Simulation summary

TASK run on AgCuZnTiSe4 in I-4 finished: harmonic mean of the directional hole effective masses = 1.053 m_e
rMS-RPBEl run on Hf4GaPbAs6 in I-42m finished: ΔE_f = -0.59 eV per atom
GGA-PBEsol run on LaMnCoP2 in I-4m2, on the lattice of SrMnCoP2 finished: near-Fermi-level density of states (DOS, window half-width ≈ 0.2 eV) = 0.774 states/eV per atom
PET-MAD-S 1.6 (machine-learned potential) run on Mg2SrWO6 in C2/m finished: lowest optical phonon frequency at Γ (imaginary shown as negative) = -66.18 cm⁻¹
vdW-DF3-opt2 run on BaSrMgP2 in Cm finished: mean atomic volume = 28.3 Å3/atom
GW (G0W0 from HSE06) run on Sr3Sc2O5Te in P4/mmm finished: strong optical absorption onset E_onset at 10 μm⁻¹ = 5.202 eV, spectral reflectance at 589 nm = 12.63 %, refractive index n (λ = 589 nm) = 2.102, k (589 nm) = 0.000, refractive index n (λ = 193 nm) = 2.669, k (193 nm) = 1.344
LDA+U+SOC run on ZnTe (zinc telluride) in P42/mnm finished: mean atomic volume = 28.6 Å3/atom [expt.: ZnTe (F-43m): volume = 28.08 Å³/atom (diffraction)]
r²SCAN run on InGa5Sb6 in R3, +2% biaxial strain in the (0001) plane finished: lowest optical phonon frequency at Γ (imaginary shown as negative) = 39.96 cm⁻¹